formula & space group & system & measured & theory & remark & result \\
\hline
orthorhombic Ag$_3$Sn & - & (100) surface plane, 7.2 Å thick film & - & PET-OMat-S (machine-learned potential) & - & surface energy per unit area 0.55 J/m2 \\
CuBi$_2$LaSe$_5$ & P3m1 & antimony replacing selenium (site 5 of 5), site fraction 1/20 & - & HSEsol & doubtful & net spin magnetization integrated over the cell 0.499 Bohr magnetons; largest local magnetic moment (spin contribution) 0.063 Bohr magnetons \\
face-centered cubic Li & - & - & Li (Im-3m): plasma energy = 6.4 eV (by fitting optical data) & DFT (PBE) & - & density of states within about 0.4 eV of the Fermi energy 0.486 states/eV per atom; direction-averaged ω$_p$ 6.659 eV; ⟨ρλ⟩ (orientational average) 9.400 10⁻¹⁶ Ω m² \\
alpha-cadmium(II) sulfate & - & - & volume = 12.12 Å³/atom (diffraction) & PET-OMAD-S (machine-learned potential) & - & volume 12.3 Å³ per atom \\
GaAl$_4$P$_4$As & R3m & - & - & DFT-LDA & - & orientationally averaged effective hole mass (harmonic average) 0.309 m₀ \\
tetradymite-type Bi$_2$Se$_2$Te & - & - & formation enthalpy = -128 kJ/mol & rev-vdW-DF2 & - & formation energy -0.32 eV/atom \\
Ru3Rh2Al5 & C2/m & - & - & SevenNet-l3i5 (machine-learned potential) & - & formation energy -0.89 eV/atom \\
ZnAlGaSe$_4$ & I$\bar{4}$ & - & - & DFT (PBEsol) & - & crystallographic density D$_x$ 4.815 g/cm^3; avg. NN distance r$_{NN}$ 2.415 angstrom; cell length a 5.504 angstrom; unit-cell edge length c 10.88 angstrom; average distance from Al to its 4 nearest neighbors 2.407 angstrom; average distance from Ga to its 4 nearest neighbors 2.423 angstrom \\
Cd3S2Se & I-4m2 & P substituting for Se, 1 in 5 & - & r2SCAN meta-GGA & - & cell length a 4.182 angstrom; unit-cell edge length c 18.05 angstrom; doped-site bond distance d$_{avg}$, averaged over the 4 nearest neighbours 2.516 angstrom; ΔV$_{atom}$/V$_{atom}$ -0.742 % \\
RbLiO & P63/mmc & Pb substituting for Li, 1 in 8 & - & DFT-LDA & doubtful: the moment doesn't fit the electron count, so bands are partly filled on this k-mesh & net spin magnetization integrated over the cell 0.875 Bohr magnetons; largest local magnetic moment (spin contribution) 0.205 Bohr magnetons \\
BiSb & R3m & (11$\bar{2}$0) surface plane, 8.9 Å thick film & - & PET-MAD-S 1.6 (machine-learned potential) & - & surface energy per unit area 0.38 J/m2 \\
ordered Sc$_{0.5}$In$_{0.5}$N & Cm & - & - & DFT (PBEsol) & - & average distance from In to its 6 nearest neighbors 2.304 angstrom \\